We ran MACE-MPA-0 (machine-learned potential) on MgAl2 (Fd-3m) (+0.75% biaxial strain in the (001) plane) (remark: without LO-TO splitting) and found that its ω_max(Γ) is 297 1/cm.

We ran PET-OMAD-S+D3(BJ) (machine-learned potential) on Be2LuN2Cl (P-6m2) (remark: without LO-TO splitting) and found that its ω_max(Γ) is 768 1/cm.

We ran r2SCAN+D3(BJ) on SnSb7 (R3m) (remark: without LO-TO splitting) and found that its ω_max(Γ) is 149 1/cm.

When ZrHf2SSe5 (P3m1) (-0.5% uniaxial strain along [0001]) is calculated with r2SCAN+rVV10 (remark: without LO-TO splitting), the ω_max(Γ) is 303 1/cm.

When RbLuSe2 (R-3m) (+3% uniaxial strain along [0001], other dimensions held) is calculated with SevenNet-0+D3(BJ) (machine-learned potential) (remark: without LO-TO splitting), the ω_max(Γ) is 162 1/cm.

We ran SevenNet-l3i5 (machine-learned potential) on Au6GaAlH12 (R-3m) (remark: without LO-TO splitting) and found that its ω_max(Γ) is 1535 1/cm.

When SrGe2O5 (P-1) is calculated with SevenNet-0 (machine-learned potential) (remark: without LO-TO splitting), the ω_max(Γ) is 785 1/cm.

When CoFe (Pm-3m) is calculated with PBEsol (remark: without LO-TO splitting), the ω_max(Γ) is 250 1/cm.

When Ni3Sb (Pm-3m) is calculated with CHGNet 0.3.0 (machine-learned potential) (remark: without LO-TO splitting), the ω_max(Γ) is 178 1/cm.

When TiMo2SnS8 (C2/m) is calculated with MACE-MPA-0 (machine-learned potential) (remark: without LO-TO splitting), the ω_max(Γ) is 332 1/cm.

When GaAlN2 (P3m1) (-1.5% uniaxial strain along [11-20]) is calculated with LDA (remark: without LO-TO splitting), the ω_max(Γ) is 721 1/cm.

We ran PBEsol on CuAu-ordered GaAlAs2 (P-4m2) (remark: without LO-TO splitting) and found that its ω_max(Γ) is 367 1/cm.

We ran PBE on RbZn4As3 (P4/mmm) (+0.75% biaxial strain in the (001) plane) (remark: without LO-TO splitting) and found that its ω_max(Γ) is 214 1/cm.

When ZrVMn (Imma) is calculated with SevenNet-0 (machine-learned potential) (remark: without LO-TO splitting), the ω_max(Γ) is 256 1/cm.

We ran r2SCAN+D3(BJ) on AgAlSSe (R3m) (-3% biaxial strain in the (0001) plane) (remark: without LO-TO splitting) and found that its ω_max(Γ) is 571 1/cm.

In the lab, LiH (Fm-3m) shows a highest zone-centre phonon of 590.4 cm⁻¹ (zone-centre TO phonon). We ran MACE-MPA-0 (machine-learned potential) on rock-salt LiH (remark: without LO-TO splitting) and found that its ω_max(Γ) is 666 1/cm.

We ran PBE on HfWSiPd (Pmmm) (at 5 GPa) (remark: without LO-TO splitting) and found that its ω_max(Γ) is 283 1/cm.

When NaAuTe (P6_3/mmc) (+0.5% uniaxial strain along [0001]) is calculated with vdW-DF (remark: without LO-TO splitting), the ω_max(Γ) is 165 1/cm.

When NbSeTe (P-6m2) is calculated with vdW-DF2 (remark: without LO-TO splitting), the ω_max(Γ) is 234 1/cm.

In experiments on NiSi (Pnma), the highest zone-centre phonon is 398 cm⁻¹ (film, Raman scattering at room temperature). When B20 NiSi (P213) is calculated with PET-MAD-S 1.6 (machine-learned potential) (remark: without LO-TO splitting), the ω_max(Γ) is 384 1/cm.

We ran LDA on WMoS2Te2 (P-6m2) (remark: without LO-TO splitting) and found that its ω_max(Γ) is 404 1/cm.

We ran rigid-ion Morse (force field) on BaSr2Zn3O6 (C2) (remark: without LO-TO splitting) and found that its ω_max(Γ) is 738 1/cm.

When Mo2Co3Pd3 (Pmmm) is calculated with MACE-MPA-0 (machine-learned potential) (remark: without LO-TO splitting), the ω_max(Γ) is 223 1/cm.

As measured, unstrained AlSb (F-43m) has a highest zone-centre phonon of 319 cm⁻¹ (infrared reststrahlen reflectivity). When AlSb (Cmcm) (+3% uniaxial strain along [010], other dimensions held) is calculated with PBE (remark: without LO-TO splitting), the ω_max(Γ) is 239 1/cm.

We ran PBEsol on an atomically thin sheet of HfSSe (+3.2% uniaxial strain along a shortest lattice vector, other dimensions held) (remark: without LO-TO splitting) and found that its ω_max(Γ) is 300 1/cm.

When ZrSiC2 (P3m1) is calculated with MACE-MPA-0 (machine-learned potential) (remark: without LO-TO splitting), the ω_max(Γ) is 650 1/cm.

We ran MACE-MPA-0 (machine-learned potential) on NaAu3S2 (Fd-3m) (remark: without LO-TO splitting) and found that its ω_max(Γ) is 318 1/cm.

In experiments on WS2 (P63/mmc), the highest zone-centre phonon is 438 cm⁻¹ (at 300 K, by infrared reflectance, on a pressed pellet). When 2H-WS2 is calculated with rVV10 (remark: without LO-TO splitting), the ω_max(Γ) is 418 1/cm.

In the lab, NbS2 (3-layer polytype, R3m) shows a highest zone-centre phonon of 450 cm⁻¹ (Raman spectroscopy). We ran LDA on 1T-NbS2 (remark: without LO-TO splitting) and found that its ω_max(Γ) is 408 1/cm.

When Al4PAs3 (Pmm2) is calculated with MACE-MPA-0 (machine-learned potential) (remark: without LO-TO splitting), the ω_max(Γ) is 390 1/cm.

Experimentally, InSb (F-43m) has a highest zone-centre phonon of 184.8 cm⁻¹. When InSb-I is calculated with r2SCAN+D3(BJ) (remark: without LO-TO splitting), the ω_max(Γ) is 179 1/cm.

When Pd2AgAu (Fm-3m) is calculated with EAM (force field) (remark: without LO-TO splitting), the ω_max(Γ) is 165 1/cm.